Simulation summary

We ran SevenNet-0 (machine-learned potential) on W2InScN6 (No. 6) (-3% biaxial strain in the (100) plane) and found that its E_strain is 10.53 meV atom⁻¹ and its average in-plane stress (σxx + σyy)/2 (tensile > 0) is -3.963 GPa.
When SrAl2Te4 (I422) is calculated with PBEsol, the V/N is 31.9 Å3/atom.
We ran PET-OMat-S (machine-learned potential) on BeCd3ZnTe5 (R3m) (remark: without LO-TO splitting) and found that its highest optical phonon frequency at Γ is 456 cm-1.
When Mo3WSe8 (No. 187) (-1.5% uniaxial strain along [11-20]) is calculated with rVV10, the V/N is 21.2 Å3/atom.
When NaCs2SbBr6 (No. 225) is calculated with PBEsol, the V/N is 35.8 Å3/atom.
We ran PET-MAD-S 1.6 (machine-learned potential) on ZrZn2O4 (No. 227) and found that its lowest zone-centre optic mode frequency (negative when imaginary) is 115.8 cm-1, its κl,avg (300 K) is 7.717 W/m-K and its directionally averaged lattice thermal conductivity at room temperature without isotope scattering is 7.797 W/m-K.
When GaNbTiC (No. 186) is calculated with LDA, the V/N is 13.5 Å3/atom.
When MoNbAs2 (No. 44) is calculated with PBEsol, the B0 is 190 GPa.
We ran r2SCAN on BiO2 (No. 15) (-2.4% uniaxial strain along [100]) and found that its V/N is 14.1 Å3/atom. When unstrained BiO2 (C2/c) is measured, the volume is 13.98 Å³/atom (diffraction).
When Zr4Te3Se (No. 107) is calculated with SOGGA11 (remark: doubtful: it relaxed to a cell whose proportions differ from the given one's by over 8%), the DOS near EF (about ±0.4 eV) is 0.599 states/eV per atom.
When NbFr2OF5 (No. 107) (-1.5% uniaxial strain along [100]) is calculated with PBEsol, the V/N is 22.5 Å3/atom.
When MoZrN2 (No. 187) is calculated with PBEsol, the θD from elastic constants is 610.0 K.